Q: What does DFT-r2SCAN give for a (100) slab of MgPt5Pd2 in I4/mmm (9.7 Å film)?
A: The work function is 5.15 eV.

Q: What does WC give for the (110) surface of La2Rh2Au in Cmmm (11.4 Å film)?
A: The calculated band gap is 0.00 eV.

Task: estimate the DFT-PBEsol result for a C_N center (3-fold site) in Zr3N4 in R-3m (1 in 28).
Answer: substitution energy 3.17 eV

Task: estimate the DFT (LDA) result for alpha-Si3N4 in P31c (remark: doubtful: it includes the strain energy of another functional's geometry).
Answer: formation energy -1.40 eV/atom
When it is measured, the formation enthalpy is -828.7 kJ/mol, or -1.227 eV/atom (powder, 298.15 K, fluorine combustion calorimetry).

Q: What does r2SCAN+D3(BJ) give for a (100) slab of CsK2AsO4 in I-42m (6.4 Å film)?
A: The ionization potential is 4.22 eV.

Q: What does HSE03 give for a (0001) slab of Y2Pt6P in R-3m (22.7 Å film)?
A: The work function is 4.68 eV.

Q: What does rVV10 give for an ultrathin sheet of ordered PtS0.75Se0.75Te0.5 in Cm (1 layer) (remark: doubtful)?
A: The ionization potential is 5.55 eV.

Task: estimate the DFT-PBEsol result for Ba2SrSeO6 in Fm-3m.
Answer: calculated widest gap near the Fermi level 2.663 eV and calculated gap between filled and empty levels 2.663 eV

Q: What does r2SCAN+D3(BJ) give for Hf3Se4Te2 in C2/m?
A: The formation energy is -1.35 eV/atom.

Task: estimate the DFT-r2SCAN result for a neutral Ge_Si center (site 3 of 6) in Si6GeSn5 in Cm (36-atom cell).
Answer: density of states within about 0.4 eV of the Fermi level 0.093 states/eV per atom

Task: estimate the DFT-r2SCAN result for a Cr_Mo center in MoFe2Al in Fm-3m (1 in 8) (remark: not the ground state; doubtful: it includes the strain energy of another functional's geometry).
Answer: substitution energy -0.15 eV

Task: estimate the DFT-HSE06 result for a neutral Mg_Al center in Mg2IrAl3 in R-3m (24-atom cell).
Answer: density of states within about 0.4 eV of the Fermi level 0.266 states/eV per atom

Task: estimate the LDA+U result for a (110) slab of Ti2FePtSb2 in I-42d (8.5 Å film) (remark: doubtful: it includes the strain energy of another functional's geometry).
Answer: surface energy 1.84 J/m2

Q: What does GLLB-SC give for GeBi4Te7 in P-3m1?
A: The calculated widest gap near the Fermi level is 1.036 eV and the calculated gap between filled and empty levels is 1.036 eV.
When GeBi4Te7 (P-3m1) is measured, the band gap is 0.22 eV (0 K).

Q: What does HISS give for a (101) slab of SrZn2P2 in I4/mmm (11.2 Å film)?
A: The electron affinity is 3.37 eV.

Q: What does PBEsol+SOC give for SmCuO2 in R-3m?
A: The density of states within about 0.2 eV of the Fermi level is 1.376 states/eV per atom, the largest spin moment on one atom is 5.009 μB and the largest orbital moment on one atom, in size is 1.800 μB.